Within r²SCAN, cubic SrCl2 is found to have a G_Hill of 15.17 GPa, a Young's modulus (Voigt–Reuss–Hill average) of 40.19 GPa, a single-crystal elastic constant C11 of 74.34 GPa, a single-crystal elastic constant C12 of 20.10 GPa and a single-crystal elastic constant C44 of 10.07 GPa. When SrCl2 (Fm-3m) is measured, the shear modulus is 16.1 GPa (fluorite), the C11 is 70.2 GPa (195 K, ultrasonic pulse echo), the C12 is 17.3 GPa (195 K, ultrasonic pulse echo) and the C44 is 9.72 GPa.
Within HSE06@PBE, ordered In0.75Ga0.25Se [P3m1, trigonal] (+2% strain along [11-20], no Poisson relaxation) is found to have a calculated VBM–CBM gap of 0.81 eV.
Cs3IBr2 [P-6m2] was studied in PBEsol+D3(BJ) (remark: without LO-TO splitting), where its highest Γ-point phonon frequency equals 106 1/cm.
Within HSE06@PBE, an ultrathin sheet of Sn3S4Se2 is found to have a calculated VBM–CBM gap of 1.77 eV.
Within LAK, NbMo3Se8 [Pmm2, orthorhombic] ((001) biaxial strain, ε = -2.25%) (remark: doubtful) is found to have an electronic DOS in a window of about ±0.4 eV centered on the Fermi energy of 0.248 states/eV per atom.
SrPbZrHfO6 [I-4, tetragonal] (at the lattice parameters of SrPbZrTiO6) was studied in HSE, where its calculated VBM–CBM gap equals 4.59 eV.
Mg2Zr3O8 [P6_3mc, hexagonal] was studied in RPBE, where its m_e* equals 2.02 mₑ.
Within r²SCAN, TiBiFe2O6 [R3, rhombohedral] (remark: not the ground state) is found to have a net spin moment of 0.90 Bohr magnetons per atom.
NaInSe2 [R-3m] (+1.2% uniaxial strain along [1-100]) was studied in GGA-PBEsol, where its lattice parameter along the a axis equals 4.005 angstrom, its length of lattice vector c equals 20.84 angstrom, its mass density equals 5.130 g cm⁻³, its mean nearest-neighbour (NN) spacing equals 2.822 angstrom, its shortest Na–neighbor distance in the first coordination shell equals 3.009 angstrom and its longest Na bond length in the first coordination shell equals 3.015 angstrom. When unstrained NaInSe2 (R-3m) is measured, a = 3.972, c = 20.89 Å (powder, X-ray diffraction).
ordered Al0.25Ga0.75P [P-43m, cubic] (at the lattice parameters of AlIn3P4) was studied in r²SCAN, where its m_e* equals 0.08 mₑ.
ordered Hf0.25Zr0.75C [C2/m, monoclinic] ((010) plane strained biaxially by +3%, remaining dimensions unchanged) was studied in SCAN, where its calculated VBM–CBM gap equals 0.00 eV.
Within rigid-ion Morse (force field), tetragonal SrZrO3 [I4/mcm] (+1.2% biaxial strain in the (001) plane) is found to have an average volume per atom of 14.4 A^3/atom. In the lab, unstrained SrZrO3 (Pnma) shows a volume of 13.79 Å³/atom (diffraction).
ordered Sr0.5Ca0.5Zr0.5Ti0.5O3 [I-4, tetragonal] (+2% strain along [100], no Poisson relaxation) was studied in DFT-LDA, where its strain energy per atom equals 4.104 meV/atom and its axial stress under uniaxial loading (tensile positive) equals 5.344 GPa.
CdSc2SnO6 [P-6m2, hexagonal] (9 GPa) was studied in HSE, where its calculated direct band gap equals 0.379 eV.
Within PBEsol+U, corundum-type Ga2O3 is found to have an average volume per atom of 9.7 A^3/atom. Experiment gives Ga2O3 (C2/m) a volume of 10.44 Å³/atom (273 K, diffraction).
Within WC, an ultrathin sheet of BiSb5Se9 (uniaxial strain of +0.8% in the sheet plane, transverse to the shortest primitive vector) (remark: doubtful) is found to have a hole eff. mass (directional harmonic avg.) of 0.828 mₑ.
Sn2Ge5Te7 [C2/m, monoclinic] was studied in DFT-LDA, where its average volume per atom equals 26.8 A^3/atom.
Within LAK, Mg2Cd2Se3Te [Cm] (remark: doubtful) is found to have a hole eff. mass (directional harmonic avg.) of 0.599 mₑ.
Within GGA-PBEsol, PdNiGe [Pmn21] is found to have a formation energy from the elements of -0.39 eV/atom.
Within GGA-PBEsol, PtCo3GeSi3 [Pm, monoclinic] ((001) biaxial strain, ε = -1.2%) is found to have a Fermi-level density of states of 0.286 states/eV per atom.
CrSe2 [P-3m1, trigonal] (+3% strain along [11-20], no Poisson relaxation) was studied in DFT-LDA, where its net spin moment equals 0.75 Bohr magnetons per atom.
thenardite (Na2SO4) [Fddd, orthorhombic] was studied in r²SCAN (remark: without LO-TO splitting), where its highest Γ-point phonon frequency equals 1150 1/cm. In experiments on it, the highest zone-centre phonon is 1154 cm⁻¹ (thenardite, Raman spectroscopy).
Within GGA-PBE, Cs4TiGeCl12 [R-3m, rhombohedral] (remark: doubtful) is found to have a m_e* of 3.34 mₑ.
ordered AlSb0.5As0.5 [R3m, rhombohedral] was studied in GGA-PBE, where its m_e* equals 0.09 mₑ.
ordered Ta0.5Nb0.5P [Imm2, orthorhombic] ((010) biaxial strain, ε = -3%) was studied in GGA-PBEsol, where its average volume per atom equals 15.0 A^3/atom.
Within r²SCAN, rutile WO2 [P42/mnm] is found to have an electronic DOS in a window of about ±0.2 eV centered on the Fermi energy of 0.259 states/eV per atom.
HfSi4C5 [R3m, rhombohedral] was studied in PET-OMat-S (machine-learned potential), where its formation energy from the elements equals -0.13 eV/atom.
Within MACE-MPA-0 (machine-learned potential), InGa2As2Sb [P3m1] is found to have an average volume per atom of 27.9 A^3/atom.
Within GGA-PBE, Ni3CdGe4S8 [Pm] (remark: doubtful: the result may have an error that comes from the set-up or the analysis) is found to have a mean first-shell distance at the S site of 2.367 angstrom.
WCrN2 [P-3m1, trigonal] was studied in GGA-PBE, where its net spin moment equals 0.03 Bohr magnetons per atom.
Within WC, PtNi3 [Pmmm, orthorhombic] (+2.4% strain along [010], no Poisson relaxation) is found to have a calculated VBM–CBM gap of 0.00 eV.
SnSi2C3 [P3m1, trigonal] was studied in DFT-LDA, where its electronic DOS in a window of about ±0.2 eV centered on the Fermi energy equals 0.316 states/eV per atom.